r²SCAN predicts that AcAlRuO6 [P-31c] has a volume per atom of 13 Å^3/atom. r²SCAN predicts that V4WMn [P2/m] has a volume per atom of 14 Å^3/atom. r2SCAN+rVV10 gives LaY2Bi3 [Immm] a volume per atom of 33 Å^3/atom. r²SCAN predicts that SrAu2In2 [P4/nmm] has a volume per atom of 25 Å^3/atom. Experimentally, SrAu2In2 (Pnma) has a volume of 24.10 Å³/atom (273 K, diffraction). r²SCAN gives K2Co3S4 [Fddd] a volume per atom of 20 Å^3/atom. r²SCAN predicts that La6AlBi [P4/mmm] has a volume per atom of 32 Å^3/atom. r²SCAN predicts that Fe8RhS8 [Fmmm] has a volume per atom of 17 Å^3/atom. r²SCAN gives YScPdAg [F-43m] a volume per atom of 21 Å^3/atom.